Simulation summary

Task: estimate the MACE-MPA-0 (machine-learned potential) result for orthorhombic LaY5IrSe2 (space group Amm2) (remark: without LO-TO splitting).
Answer: highest zone-center phonon 170 cm-1

Q: What does r²SCANh give for alpha-Mg2V2O7 (space group P21/c) (-3% axial strain in the [010] direction)?
A: The volume is 11.5 Å³/atom.
Experimentally, unstrained Mg2V2O7 (P21/c) has a volume of 11.74 Å³/atom (diffraction).

Q: What does r2SCAN give for rhombohedral MgCd2Hg2S5 (space group R3m) (under an applied pressure of 2 GPa)?
A: The volume is 24.4 Å³/atom.

Q: What does LDA give for monoclinic H3CdSCl3 (space group Pm)?
A: The electron effective mass is 0.23 m_e.